Simulation summary

Calculations on C5H2Cl2N4 (P212121, No. 19) with r2SCAN + SOC yield a valence-band spin-splitting energy of 0.00 meV and an energy separation of the spin-split conduction bands of 0.00 meV. Calculations on Pa2H2SeS (P-3m1, No. 164) with r2SCAN yield a NN Pa–H separation of 2.22 angstrom, a NN Pa–S separation of 2.85 angstrom and a NN H–Se separation of 2.97 angstrom. With r2SCAN, we obtain for Ca2Pd4AlSn3 (P-4m2) a NN Pd–Al separation of 2.62 angstrom, a NN Pd–Sn separation of 2.62 angstrom and a NN Ca–Pd separation of 3.38 angstrom. Calculations on Sn8O5(PO4)2 (C2/m) with r2SCAN yield a stiffness coefficient c46 of 3.4 GPa. Calculations on ZrRhPtCu (Pmmm) with r2SCAN (remark: metallic, and in good metals electrons carry most of the heat) yield a bulk-to-shear modulus ratio of 2.31, a speed of sound (longitudinal) of 5.09 km/s, a transverse elastic wave velocity v_t of 2.67 km/s, an average speed of sound of 2.98 km/s, a characteristic Debye temperature Θ of 359 K and an amorphous limit of the lattice thermal conductivity of 0.95 W/mK. Calculations on Zn2Cu4La (I4/mmm, No. 139) with r2SCAN yield an Im ε_inter at ħω = 3 eV of 13 and an Im ε_inter at ħω = 5 eV of 8.0. Calculations on FrTl3Cl4 (Cmmm) with r2SCAN shifted to the HSE06 gap + SOC yield an absorption threshold for vertical transitions at α = 1 μm⁻¹ of 3.44 eV, a computed onset–gap separation (E_onset − E_gap) of 0.08 eV, an absorption threshold for vertical transitions at α = 10 μm⁻¹ of 4.12 eV, an α_dir(589 nm) of 0.00 per μm and an ideal PCE at 0.5 μm absorber thickness (direct transitions only) of 1.4 %. With r2SCAN, we obtain for Sn6Au3Co (P21/c, No. 14) a Co 3d partial density of states at the Fermi level per eV per Co atom of 0.89, an Au 5d partial density of states at the Fermi level per eV per Au atom of 0.087, a Sn 5s partial density of states at the Fermi level per eV per Sn atom of 0.070 and a Sn 5p partial density of states at the Fermi level per eV per Sn atom of 0.36. With r2SCAN+rVV10, we obtain for C20H14I2N4O2 (P-1, No. 2) an average QTAIM atomic volume of C of 11.2 Å^3, an average QTAIM atomic volume of H of 5.7 Å^3, an average QTAIM atomic volume of O of 18.0 Å^3, an average QTAIM atomic volume of N of 14.6 Å^3 and an average QTAIM atomic volume of I of 45.5 Å^3. With r2SCAN+U, we obtain for Co10Ge3O16 (R-3m, No. 166) an effective mass of electrons of 0.35 m_e. With HSE06, we obtain for RhNi3Li2O8 (C2/m, No. 12) a computed E_g of 1.2 eV. With r2SCAN+rVV10, we obtain for ScBi2Tl3Te6 (C2/m, No. 12) an effective hole mass along the ab-plane normal of 0.33 m_e, a hole effective mass along the a axis of 0.77 m_e and an effective hole mass parallel to b of 0.91 m_e. Calculations on α-PbTeO3 with r2SCAN yield a formation energy per atom of -1.2 eV per atom. With r2SCAN, we obtain for NiFeTi2 (P4/mmm, No. 123) a formation energy per atom of -0.3 eV per atom. As measured, NiFeTi2 (alloy, Pm-3m) has a formation enthalpy of -136.8 kJ/mol, or -0.3545 eV/atom (300 K, solution calorimetry in liquid Al). With r2SCAN, we obtain for Pd3Ge (I4/mcm, No. 140) an optical reflectivity R at 450 nm of 56 %, an optical reflectivity R at 550 nm of 63 %, an optical reflectivity R at 633 nm of 62 % and an optical reflectivity R at 650 nm of 62 %. Calculations on C11H10AgF3N6O3S (P-1, No. 2) with r2SCAN+rVV10 yield an average QTAIM atomic volume of F of 15.2 Å^3.